First-principles data

- Au2NiSn (#160), applied [1-100]–[0001] shear of +1.8%: HISS calculated band-gap energy 0.00 eV
- Ti6RhPd (Pm-3): optB88-vdW (remark: doubtful: the average over energy may be far from the value at the Fermi level itself, and can even change the other way) electronic density of states near the Fermi level (within about 0.2 eV) 1.483 states/eV per atom
- BaNaNiF6 (C2), on the lattice of BaCuNiF6: hybrid DFT (HSE06) calculated band-gap energy 3.08 eV
- C4H12Al2B12Cl12 (P21/c), at 2 GPa: vdW-DF-cx volume 13.3 Å3/atom [lab value: C4H12Al2B12Cl12 (P21/c) at ambient pressure: volume = 15.47 Å³/atom (100 K, diffraction)]
- Cu2CoAl4 (#123): WC E_f -0.28 eV per atom
- Lu5Se4S (#139): PET-OMAD-S (machine-learned potential) softest optical mode frequency at q = 0 (negative if unstable) 23.89 cm-1
- CaC2 (#139), at a pressure of 2 GPa: PET-OMAD-S (machine-learned potential) volume 14.9 Å3/atom [lab value: CaC2 (P-1) at ambient pressure: volume = 16.32 Å³/atom (diffraction)]
- Na2CdBr4 (Cmmm), -0.75% uniaxial strain along [001]: DFT (r2SCAN) volume 29.0 Å3/atom